First-principles data

hexagonal MgMn2 in P6_3/mmc by DFT-r2SCAN -> largest atomic magnetic moment 3.73 Bohr magnetons, μ_0M_s 0.00 T, absolute DOS spin polarization at E_F 0.0 %, E(lowest non-FM order) − E(FM) -229.9 meV per magnetic atom
tetragonal Ag2HgI4 in I-4, gap: HSE06, wavelength: 450, thickness: 500 by r²SCAN+rVV10 -> calculated Kane energy at the minimum direct band gap 3.15 eV
CsCl-type ErAu by DFT-r2SCAN (remark: 4f levels left out) -> calculated E_g 0.0 eV
orthorhombic CsRbK4O3 in Ama2 by DFT-r2SCAN -> net magnetization 0.0 μ_B/atom
Co3Mn4S6Br2 in P-4m2 by r²SCAN+rVV10 -> crystallographic density D_x 3.91 g/cm^3, E_coh per atom 4.20 eV/atom
tetragonal RbLi3TiO4 in I4/m by DFT-r2SCAN -> crystallographic density D_x 3.27 g/cm^3, formation energy with respect to competing phases 15 meV atom⁻¹, E_coh per atom 4.89 eV/atom
trigonal Gd2SnBr2 in P-3m1 by r²SCAN+rVV10 -> enthalpy of formation -1.5 eV/atom
hexagonal TiRh3 in P6_3/mmc by DFT-PBE -> net magnetization 0.0 μ_B/atom
tetragonal NaLuF4 in I4_1/amd by DFT-r2SCAN -> crystallographic density D_x 6.02 g/cm^3, formation energy with respect to competing phases 19 meV atom⁻¹
ScAu4 in I4/m by DFT-PBE -> bulk modulus 131 GPa
ReCoBe4 in F-43m by DFT-PBE -> V/N 9 Å^3/atom
galena (PbS) in Fm-3m by DFT-PBE -> crystallographic density D_x 7.33 g/cm^3, formation energy with respect to competing phases -325 meV atom⁻¹, E_coh per atom 3.55 eV/atom [experiment: density = 7.5 g/cm³ (300 K), cohesive energy = 574.2 kJ/mol, or 2.976 eV per atom (298 K)]
tetragonal UAsSe in P4/nmm by DFT-PBE -> net magnetization 0.8 μ_B/atom [experiment: saturation moment per atom = 0.43 μB (4.2 K, spontaneous moment from easy-axis magnetisation)]
trigonal NbVCl6 in P-31m by r²SCAN+rVV10 (remark: the magnetic order is undecided) -> net magnetization 0.0 μ_B/atom
rhombohedral Sr3NiCmO6 in R-3c by DFT-r2SCAN -> crystallographic density D_x 7.07 g/cm^3, E_coh per atom 5.49 eV/atom, density of states at the Fermi energy 0.498 per eV per atom
L-SbOF by r²SCAN, of the electrons alone, at long wavelengths -> refractive index n 1.964, birefringence 0.322